First-principles data

Ag7MnO2 in C2/m was studied in DFT-r2SCAN, where its heat of formation equals -0.6 eV per atom.
Within DFT-r2SCAN, ThLu2O4F2 in P-3m1 is found to have a heat of formation of -4.1 eV per atom.
KMn(CO3)2 in P-1 was studied in r2SCAN+U, where its heat of formation equals -1.8 eV per atom.
Within r2SCAN+rVV10, TlCa3 in Fm-3m is found to have a heat of formation of -0.2 eV per atom.
Within DFT-r2SCAN, cubic BaZrO3 in Pm-3m is found to have a heat of formation of -3.6 eV per atom. When BaZrO3 (Pm-3m) is measured, the formation enthalpy is -1779.5 kJ/mol, or -3.6886 eV/atom (298 K).
Ti3HgN in Pm-3m was studied in DFT-r2SCAN, where its heat of formation equals -1.0 eV per atom.
TlCl in Immm was studied in r2SCAN+rVV10, where its heat of formation equals -1.2 eV per atom. When TlCl (Pm-3m) is measured, the formation enthalpy is -204.1 kJ/mol (298 K).
Within DFT-r2SCAN, Li2GeO3 in C2/c is found to have a heat of formation of -2.1 eV per atom.
Li3BN2 in R-3m was studied in DFT-r2SCAN, where its heat of formation equals -0.9 eV per atom. In experiments on Li3BN2 (P42/mnm), the formation enthalpy is -534 kJ/mol (give or take 0.029).
ZnCuTi2 in Fm-3m was studied in DFT-r2SCAN, where its heat of formation equals -0.1 eV per atom.
Within r2SCAN+rVV10, MgCs4I6 in Im-3m is found to have a heat of formation of -1.6 eV per atom.
Within r2SCAN+U, Mo2MnO7 in C2/m is found to have a heat of formation of -1.9 eV per atom.
Within DFT-PBE, Hf2KS4 in P2/m (spin polarisation off) is found to have a heat of formation of -1.6 eV per atom.
Within DFT-r2SCAN, InAg2Y in Fm-3m is found to have a heat of formation of -0.4 eV per atom.
Within r2SCAN+D4, AuAsF8 in P-1 is found to have a heat of formation of -1.8 eV per atom.
Within r2SCAN+rVV10, demicheleite-(Cl) (BiSCl) is found to have a heat of formation of -0.8 eV per atom. In the lab, BiSCl (Pnma) shows a formation enthalpy of -208 kJ/mol, or -0.717 eV per atom (give or take 0.023, at 298 K, from decomposition pressures).
Within PBE+U, zinc-blende CoO is found to have a heat of formation of -1.2 eV per atom. When CoO (Fm-3m) is measured, the formation enthalpy is -237.9 kJ/mol.
Bi4Mg4PrLi in P3m1 was studied in DFT-r2SCAN, where its heat of formation equals -0.5 eV per atom.
Within DFT-PBE, Ni3Mg2Li in R-3m is found to have a heat of formation of -0.2 eV per atom.
Within DFT-r2SCAN, ThPb2Ge2O8 in P3 is found to have a heat of formation of -2.2 eV per atom.
Within DFT-HSE06, double perovskite TaInCa2O6 is found to have a heat of formation of -2.8 eV per atom.
Ni2FeC6N6 in P-31m was studied in DFT-r2SCAN, where its heat of formation equals 0.3 eV per atom.
vacancy-ordered double perovskite SnCs2I6 was studied in r2SCAN+rVV10, where its heat of formation equals -1.1 eV per atom.
In2ZnS4 in R-3m was studied in DFT-PBE, where its heat of formation equals -0.5 eV per atom.